[SCAN+rVV10] Sc3YN2 (P63/mmc), -1.2% biaxial strain in the (0001) plane: density of electronic states g(E) within roughly 0.4 eV on either side of the Fermi level = 0.695 states/eV per atom
[r2SCAN+D3(BJ)] KCuBi2O2S2 (P-4m2): theoretical density = 6.948 g/cm³, average nearest-neighbour interatomic distance = 2.542 Å, a-axis lattice constant = 4.012 Å, lattice parameter c = 9.157 Å, average nearest-neighbor distance at the 4-coordinate K site = 2.742 Å
[mBEEF] WNi4Al3 (I4/mmm), +2% uniaxial strain along [001]: density of electronic states g(E) within roughly 0.2 eV on either side of the Fermi level = 0.536 states/eV per atom
[r2SCAN+D3(BJ)] monoclinic C22H14N2 (P2_1/c), at 1 GPa: average electron effective mass = 1.33 m_0
[DFT-HSE06] monoclinic AgYSSe (P2_1), at 2 GPa: d_max from Y to its first coordination shell = 2.858 Å, relative volume variation = -2.980 %
[DFT (LDA)] tetragonal PbNiFe2 (P4/mmm): cell volume per atom = 13 Å^3/atom
[SevenNet-l3i5 (machine-learned potential)] HfZr2Pt4As4 (Pm): bulk elastic modulus = 115 GPa
[PET-OMAD-S (machine-learned potential)] trigonal PtAgB (P-3m1), -3% uniaxial strain along [11-20]: cell volume per atom = 13 Å^3/atom
[M08-SO] monoclinic TiCdSi2O7 (C2), on the lattice of CdZrSi2O7: computed Eg (direct) = 7.688 eV, median optical transition energy E_med = 14.01 eV
[MACE-MPA-0 (machine-learned potential)] cubic RuPbSrBaO6 (F-43m) (remark: not the ground state): lowest optical-branch frequency at the BZ center (negative for an imaginary mode) = -180.0 cm-1
[DFT-HSE06] CuNiAl (P3m1): computed band gap = 0.0 eV
[DFT-PBEsol] hexagonal AlTaZr (P6_3/mmc): elastic tensor component C33 = 340.1 GPa, elastic tensor component C44 = 60.03 GPa, Hill-averaged Poisson ratio = 0.283, vL (polycrystal) = 5.190 km/s, transverse acoustic velocity vT in polycrystalline form = 2.854 km/s, Debye temperature from elastic wave velocities = 360.1 K
[rVV10] rhombohedral Bi3S4 (R-3m), -0.8% biaxial strain in the (0001) plane: cell volume per atom = 27 Å^3/atom
[DFT-PBEsol] tetragonal NbSbO5 (P4/nmm), on the lattice of NbVO5: elastic tensor component C33 = 142.5 GPa, elastic tensor component C44 = 41.29 GPa, Hill-averaged Poisson ratio = 0.380, vL (polycrystal) = 5.761 km/s, transverse acoustic velocity vT in polycrystalline form = 2.535 km/s, Debye temperature from elastic wave velocities = 359.9 K
[rVV10] triclinic C6H3I2NSe3 (P-1) (remark: doubtful: the gap is so narrow that the bands may be inverted): reciprocal of the direction-averaged inverse hole effective mass = 0.819 m_0
[PET-OMat-S (machine-learned potential)] hcp Al (P63/mmc), -1.6% uniaxial strain along [0001]: cell volume per atom = 16 Å^3/atom; vs expt.: unstrained Al (Fm-3m): volume 16.41 Å³/atom (diffraction)
[DFT-PBEsol] rhombohedral BeCd6Te7 (R3m): average electron effective mass = 0.07 m_0
[DFT-r2SCAN] hexagonal SnInNb4C2 (P-6m2): cell volume per atom = 16 Å^3/atom
[EAM (force field)] Ni5Cu7 (P3m1), at 4.5 GPa: cell volume per atom = 11 Å^3/atom
[DFT-r2SCAN] tetragonal W4Ta3 (I4/mmm): cell volume per atom = 17 Å^3/atom
[DFT-HSE06] monoclinic PtZnLu2O6 (C2/m), on the lattice of La2ZnPtO6: computed band gap = 3.1 eV
[PET-OMat-S (machine-learned potential)] orthorhombic Pd2Mo (Cmcm): cell volume per atom = 15 Å^3/atom
[mTASK] monoclinic Bi2Ge2Se7 (C2/m): energy at which optical absorption first reaches 10 per micrometre = 1.218 eV, reflectivity at 589 nm = 32.94 %, refractive index at 589 nm = 3.325, extinction coefficient κ (λ = 589 nm) = 1.062, refractive index at 193 nm = 1.305, extinction coefficient κ (λ = 193 nm) = 1.520
[DFT-r2SCAN] rhombohedral W2CrTaC3 (R3m): cell volume per atom = 11 Å^3/atom
[HSEsol+SOC] monoclinic Ba2Si3O8 (P2_1), -1.5% biaxial strain in the (001) plane: computed Eg (direct) = 6.232 eV
[DFT-PBEsol] Mg3Zn5S6Te2 (P3m1): computed band gap = 0.4 eV
[HSEsol] monoclinic ZnNaI3 (C2/m): computed band gap = 3.3 eV
[DFT-PBEsol] rhombohedral MoCdF6 (R-3), on the lattice of MgMoF6: average nearest-neighbour interatomic distance = 1.984 Å, average nearest-neighbor distance at the 6-coordinate Cd site = 2.216 Å
[GW (G0W0@r2SCAN)] trigonal AlSiO3 (P-31m), +1.5% biaxial strain in the (0001) plane, other dimensions held: computed band gap = 7.9 eV
[DFT-r2SCAN] rhombohedral TiZrMg2O6 (R3), +3% biaxial strain in the (11-20) plane, other dimensions held: computed Eg (direct) = 4.043 eV
[DFT (LDA)] UNi2B2C (I4/mmm) (remark: doubtful: it includes the strain energy of another functional's geometry): formation energy = -0.4 eV per atom
[AM05] PbSi4O9 (C2): computed band gap = 3.4 eV